Computed values

Crystal & Symmetry & System & Method & Electron work function [eV] & experimental value \\
\hline
HoScZn(1 0 0) surface & #62 & - & PBEsol & 3.6 & - \\
InSn(2 1 2) surface & #123 & - & r²SCAN+rVV10 & 4.1 & - \\
BiCaSe$_4$Y$_4$(0 0 1) surface & #87 & - & r²SCAN+rVV10 & 2.7 & - \\
AcTiO3 & Pnma & (121) surface & r2SCAN & 2.8 & - \\
Pt5Zn4Ga & Cmmm & (111) surface & r²SCAN+rVV10 & 4.9 & - \\
hexagonal tantalum disilicide(10$\bar{1}$3) surface & - & - & r²SCAN+rVV10 & 4.8 & TaSi2 (P6422): work function = 4.75 eV \\
Ge$_3$In$_3$Li$_2$(1 1 0) surface & #44 & - & PBEsol & 3.9 & - \\
HfS$_2$Sr(10$\bar{1}$2) surface & #194 & - & r2SCAN & 3.1 & - \\